{"compound": "RbSnSb (rubidium tin antimonide)", "space_group": "P3m1", "method": "r²SCAN", "a [angstrom]": 4.461, "lattice parameter c [angstrom]": 6.814, "ρ [g/cm3]": 4.610, "nearest-neighbor distance averaged over all atoms [angstrom]": 3.181}
{"compound": "Sr4AsSbBr2", "space_group": "P2/m", "method": "r²SCAN", "a [angstrom]": 7.903, "cell parameter along the b axis [angstrom]": 4.672, "lattice parameter c [angstrom]": 8.114, "ρ [g/cm3]": 4.172, "nearest-neighbor distance averaged over all atoms [angstrom]": 3.188, "lattice angle β of the conventional cell [°]": 110.1}
{"compound": "PtS2Cl2", "space_group": "C2/m", "method": "HSE06+D3", "a [angstrom]": 13.84, "cell parameter along the b axis [angstrom]": 3.583, "lattice parameter c [angstrom]": 4.314, "ρ [g/cm3]": 5.184, "nearest-neighbor distance averaged over all atoms [angstrom]": 2.212, "lattice angle β of the conventional cell [°]": 98.71}
{"compound": "NaLa2TaO6", "space_group": "P21/c", "method": "r²SCAN", "a [angstrom]": 5.692, "cell parameter along the b axis [angstrom]": 5.974, "lattice parameter c [angstrom]": 9.884, "ρ [g/cm3]": 6.912, "nearest-neighbor distance averaged over all atoms [angstrom]": 2.101, "lattice angle β of the conventional cell [°]": 124.3}
{"compound": "AlBNP", "space_group": "Pmm2", "system": "(010) biaxial strain, ε = -3%", "method": "r²SCAN", "a [angstrom]": 2.713, "cell parameter along the b axis [angstrom]": 3.447, "lattice parameter c [angstrom]": 4.628, "ρ [g/cm3]": 3.175, "nearest-neighbor distance averaged over all atoms [angstrom]": 1.780, "shortest bond length from Al to its first coordination sphere [angstrom]": 1.908}
{"compound": "NaMgTeI", "space_group": "P3m1", "method": "r²SCAN", "a [angstrom]": 4.511, "lattice parameter c [angstrom]": 7.644, "ρ [g/cm3]": 3.720, "nearest-neighbor distance averaged over all atoms [angstrom]": 2.862}
{"compound": "rock-salt MgSe", "space_group": "Fm-3m", "system": "[111] axis strained uniaxially by -0.75%", "measured": "unstrained MgSe (halite type, Fm-3m): density 4.27 g/cm³; unstrained MgSe (rock salt, Fm-3m): a = 5.462 Å", "method": "r²SCAN", "a [angstrom]": 5.456, "ρ [g/cm3]": 4.224, "nearest-neighbor distance averaged over all atoms [angstrom]": 2.728, "shortest bond length from Se to its first coordination sphere [angstrom]": 2.728, "longest Se–neighbour distance in the first coordination sphere [angstrom]": 2.728, "average strain perpendicular to the loading direction [%]": 0.159}
{"compound": "HfZr3O (hafnium zirconium oxide)", "space_group": "Pm-3m", "method": "r²SCAN", "a [angstrom]": 4.534, "ρ [g/cm3]": 8.343, "nearest-neighbor distance averaged over all atoms [angstrom]": 2.455}
{"compound": "ordered In0.25Al0.75P0.75As0.25", "space_group": "R3m", "method": "r²SCAN", "a [angstrom]": 3.982, "lattice parameter c [angstrom]": 39.08, "ρ [g/cm3]": 3.376, "nearest-neighbor distance averaged over all atoms [angstrom]": 2.404}
{"compound": "Ba2ErSbO6", "space_group": "Fm-3m", "measured": "a = 8.396 Å (experimental value quoted from Saines)", "method": "PBEsol", "a [angstrom]": 8.379, "ρ [g/cm3]": 7.447, "nearest-neighbor distance averaged over all atoms [angstrom]": 2.209}
{"compound": "Nb5In", "space_group": "P4/mmm", "method": "r²SCAN", "a [angstrom]": 3.416, "lattice parameter c [angstrom]": 9.555, "ρ [g/cm3]": 8.627, "nearest-neighbor distance averaged over all atoms [angstrom]": 2.857, "shortest bond length from In to its first coordination sphere [angstrom]": 2.955, "longest In–neighbour distance in the first coordination sphere [angstrom]": 3.416}
{"compound": "Li4Sr3Ge2N6", "space_group": "C2/m", "measured": "a = 6.14, b = 10.021, c = 6.313 Å (single crystal, on the paper's own axes)", "method": "HSE06", "a [angstrom]": 6.120, "cell parameter along the b axis [angstrom]": 10.00, "lattice parameter c [angstrom]": 6.293, "ρ [g/cm3]": 4.484, "nearest-neighbor distance averaged over all atoms [angstrom]": 2.047, "lattice angle β of the conventional cell [°]": 91.34}
{"compound": "ZrPtS3Te", "space_group": "P3m1", "method": "r2SCAN+D3(BJ)", "a [angstrom]": 3.719, "lattice parameter c [angstrom]": 11.46, "ρ [g/cm3]": 6.174, "nearest-neighbor distance averaged over all atoms [angstrom]": 2.542}
{"compound": "Tm-In compound Tm2In", "space_group": "P6_3/mmc", "system": "pressurized to 3 GPa", "measured": "Tm2In (P63/mmc) at ambient pressure: a = 5.274, c = 6.621 Å (powder)", "method": "PBEsol", "a [angstrom]": 5.198, "lattice parameter c [angstrom]": 6.578, "ρ [g/cm3]": 9.769, "nearest-neighbor distance averaged over all atoms [angstrom]": 3.097, "shortest bond length from In to its first coordination sphere [angstrom]": 3.001, "longest In–neighbour distance in the first coordination sphere [angstrom]": 3.422}
{"compound": "MgGeP2", "space_group": "I-42d", "measured": "MgGeP2 (sphalerite, F-43m): density 2.92 g/cm³ (298 K, X-ray)", "method": "r²SCAN", "a [angstrom]": 5.757, "lattice parameter c [angstrom]": 10.62, "ρ [g/cm3]": 3.000, "nearest-neighbor distance averaged over all atoms [angstrom]": 2.382, "average bond length from Mg to its 4 closest atoms [angstrom]": 2.536}
{"compound": "Sc-Cu-Al compound ScCu2Al3", "space_group": "P6/mmm", "method": "r²SCAN", "a [angstrom]": 5.201, "lattice parameter c [angstrom]": 3.988, "ρ [g/cm3]": 4.496, "nearest-neighbor distance averaged over all atoms [angstrom]": 2.581}
{"compound": "ordered Mg0.5Cd0.25Zn0.25O", "space_group": "P-4m2", "system": "[001] axis strained uniaxially by +0.5%", "method": "r²SCAN", "a [angstrom]": 3.300, "lattice parameter c [angstrom]": 9.419, "ρ [g/cm3]": 4.702, "nearest-neighbor distance averaged over all atoms [angstrom]": 2.002, "shortest bond length from O to its first coordination sphere [angstrom]": 1.974, "longest O–neighbour distance in the first coordination sphere [angstrom]": 2.188}
{"compound": "MgNiO2", "space_group": "Pmmm", "system": "-1.5% uniaxial strain along [001]", "method": "HSE06", "a [angstrom]": 2.969, "cell parameter along the b axis [angstrom]": 2.971, "lattice parameter c [angstrom]": 4.113, "ρ [g/cm3]": 5.264, "nearest-neighbor distance averaged over all atoms [angstrom]": 2.057, "shortest bond length from Mg to its first coordination sphere [angstrom]": 2.057}
{"compound": "half-Heusler TiIrSb", "space_group": "F-43m", "method": "r²SCAN", "a [angstrom]": 6.139, "ρ [g/cm3]": 10.39, "nearest-neighbor distance averaged over all atoms [angstrom]": 2.658, "shortest bond length from Ti to its first coordination sphere [angstrom]": 2.658, "longest Ti–neighbour distance in the first coordination sphere [angstrom]": 2.658}
{"compound": "Ba-Sr-Ca compound BaSr4Ca", "space_group": "P4/mmm", "method": "PBEsol", "a [angstrom]": 4.720, "lattice parameter c [angstrom]": 13.66, "ρ [g/cm3]": 2.880, "nearest-neighbor distance averaged over all atoms [angstrom]": 4.012}
{"compound": "RbY2InS4 (rubidium yttrium indium sulfide)", "space_group": "P-6m2", "system": "(11-20) biaxial strain, ε = -2%", "method": "r²SCAN", "a [angstrom]": 3.976, "lattice parameter c [angstrom]": 14.86, "ρ [g/cm3]": 4.064, "nearest-neighbor distance averaged over all atoms [angstrom]": 2.846, "shortest bond length from Y to its first coordination sphere [angstrom]": 2.728, "longest Y–neighbour distance in the first coordination sphere [angstrom]": 2.758}
{"compound": "AlB4N5", "space_group": "I-4m2", "method": "r²SCAN", "a [angstrom]": 2.644, "lattice parameter c [angstrom]": 19.15, "ρ [g/cm3]": 3.479, "nearest-neighbor distance averaged over all atoms [angstrom]": 1.613, "shortest bond length from N to its first coordination sphere [angstrom]": 1.588, "longest N–neighbour distance in the first coordination sphere [angstrom]": 1.597}
{"compound": "RuGe2", "space_group": "C2/m", "method": "r²SCAN", "a [angstrom]": 8.999, "cell parameter along the b axis [angstrom]": 3.091, "lattice parameter c [angstrom]": 7.680, "ρ [g/cm3]": 8.760, "nearest-neighbor distance averaged over all atoms [angstrom]": 2.490, "lattice angle β of the conventional cell [°]": 119.0}
{"compound": "Co4ZrTaSi4 (cobalt zirconium tantalum silicide)", "space_group": "Cmmm", "system": "(001) biaxial strain, ε = -1.6%", "method": "r²SCAN", "a [angstrom]": 5.085, "cell parameter along the b axis [angstrom]": 9.465, "lattice parameter c [angstrom]": 5.218, "ρ [g/cm3]": 8.203, "nearest-neighbor distance averaged over all atoms [angstrom]": 2.311, "shortest bond length from Ta to its first coordination sphere [angstrom]": 2.785}
{"compound": "Fr2PIBr4", "space_group": "I4mm", "method": "r²SCAN", "a [angstrom]": 8.266, "lattice parameter c [angstrom]": 10.03, "ρ [g/cm3]": 4.476, "nearest-neighbor distance averaged over all atoms [angstrom]": 2.891}
{"compound": "SrMgSb (strontium magnesium antimonide)", "space_group": "I4/mmm", "system": "pressurized to 2 GPa", "method": "r²SCAN", "a [angstrom]": 4.544, "lattice parameter c [angstrom]": 16.51, "ρ [g/cm3]": 4.552, "nearest-neighbor distance averaged over all atoms [angstrom]": 3.146, "shortest bond length from Sb to its first coordination sphere [angstrom]": 3.074, "longest Sb–neighbour distance in the first coordination sphere [angstrom]": 3.404}
{"compound": "face-centered tetragonal In", "measured": "a = 4.594 Å (face-centred tetragonal, face-centred tetragonal cell), density 7.31 g/cm³ (face-centred tetragonal, 293 K)", "method": "r²SCAN", "a [angstrom]": 3.217, "lattice parameter c [angstrom]": 5.075, "ρ [g/cm3]": 7.263, "nearest-neighbor distance averaged over all atoms [angstrom]": 3.217, "shortest bond length from In to its first coordination sphere [angstrom]": 3.217, "longest In–neighbour distance in the first coordination sphere [angstrom]": 3.408}
{"compound": "Sb2S3", "space_group": "P-1", "measured": "Sb2S3 (orthorhombic, Pnma): density 4.64 g/cm³", "method": "rVV10", "a [angstrom]": 6.354, "cell parameter along the b axis [angstrom]": 8.731, "lattice parameter c [angstrom]": 10.60, "ρ [g/cm3]": 3.949, "nearest-neighbor distance averaged over all atoms [angstrom]": 2.499}
{"compound": "W6AlGa2C3 (tungsten aluminum gallium carbide)", "space_group": "Cm", "method": "r²SCAN", "remark": "doubtful: the k-mesh, or the interpolation on it, may be too coarse", "a [angstrom]": 5.089, "cell parameter along the b axis [angstrom]": 8.819, "lattice parameter c [angstrom]": 7.158}
{"compound": "TaPt2Cu", "space_group": "Pmmm", "method": "r²SCAN", "a [angstrom]": 2.805, "cell parameter along the b axis [angstrom]": 3.809, "lattice parameter c [angstrom]": 5.562, "ρ [g/cm3]": 17.73, "nearest-neighbor distance averaged over all atoms [angstrom]": 2.719}
{"compound": "K4GaBr5 (potassium gallium bromide)", "space_group": "I4", "method": "r²SCAN", "a [angstrom]": 10.35, "lattice parameter c [angstrom]": 6.582, "ρ [g/cm3]": 2.946, "nearest-neighbor distance averaged over all atoms [angstrom]": 3.160, "shortest bond length from Ga to its first coordination sphere [angstrom]": 2.786, "longest Ga–neighbour distance in the first coordination sphere [angstrom]": 3.229}
{"compound": "ordered In0.5Ga0.5P", "space_group": "P3m1", "system": "[1-100] axis strained uniaxially by -2.25%", "method": "r²SCAN", "a [angstrom]": 3.941, "lattice parameter c [angstrom]": 6.640, "ρ [g/cm3]": 4.514, "nearest-neighbor distance averaged over all atoms [angstrom]": 2.401, "shortest bond length from Ga to its first coordination sphere [angstrom]": 2.359, "longest Ga–neighbour distance in the first coordination sphere [angstrom]": 2.422}